First-principles data

tetragonal Mn3Co3Ga2 (P-4m2)
functional: PBE
remark: doubtful: it includes the strain energy of another functional's geometry
formation enthalpy: -0.04 eV atom⁻¹

tetragonal BiFeO2S (P4mm)
functional: r²SCAN+rVV10
magnetization M: 0.00 μB/atom

monoclinic Sr4LaMn5O15 (C2/m)
functional: PBE+U
volume per atom: 11.7 Å³/atom

orthorhombic Li2SrNb2O7 (Cmcm), under uniaxial strain of -1.5% in the [010] direction
functional: PBE
calculated Eg (direct): 1.795 eV

orthorhombic GeSiO4 (Fmmm)
functional: PBE0@PBE
calculated Eg (direct): 6.596 eV

lonsdaleite Ge, (0001) in-plane biaxial strain of +1.2%
functional: PBE
strain energy: 3.021 meV/atom
half-trace of the in-plane stress tensor (compression negative): 1.693 GPa

cubic CaSrHfZrO6 (F-43m)
functional: HSE06@PBE
calculated bandgap: 5.40 eV

PtNi3Al4 (Pm)
functional: r²SCAN+rVV10
remark: doubtful: it includes the strain energy of another functional's geometry
formation enthalpy: -0.68 eV atom⁻¹

trigonal Si5Ge7 (P3)
functional: LDA
remark: doubtful: the gap is so narrow that the bands may be inverted
electron effective mass m*: 0.22 m_0

G-phase Mg6Ni16Si7
functional: PBE
length of lattice vector a: 11.29 Å
experiment: a = 11.316 Å (powder X-ray diffraction)

cubic Fe7W (Im-3m)
functional: EAM (force field)
isotropic shear modulus μ (Hill approximation): 93.14 GPa
Young's modulus (Voigt–Reuss–Hill average): 242.7 GPa
C11: 280.3 GPa
C12: 167.4 GPa
C44: 130.2 GPa
polycrystalline Poisson's ratio ν (Hill average): 0.303

tetragonal MnFeNi2 (I-4m2), (001) in-plane biaxial strain of +1.2%
functional: CHGNet 0.3.0 (machine-learned potential)
remark: not the ground state
volume per atom: 11.4 Å³/atom

Ti2NiCu (P21/m), +1.5% uniaxial strain along [001], other dimensions held
functional: LDA
DOS near EF (about ±0.2 eV): 0.675 states/eV per atom
strain energy: 2.426 meV/atom
stress along the uniaxial loading direction (positive for tension): 3.874 GPa

Ga5SbSe9, 2D sheet
functional: LAK
remark: doubtful
IP: 5.94 eV

HfVSSe3 (P3m1)
functional: rev-vdW-DF2
magnetization M: 0.17 μB/atom

monoclinic InGaN2 (Cm), (010) in-plane biaxial strain of +2.4%
functional: PBEsol
remark: doubtful: the gap is so narrow that the bands may be crossed or inverted
calculated bandgap: 0.13 eV
experiment: In0.5Ga0.5N (alloy, wurtzite, P63mc): band gap = 1.75 eV (film, 295 K, optical absorption)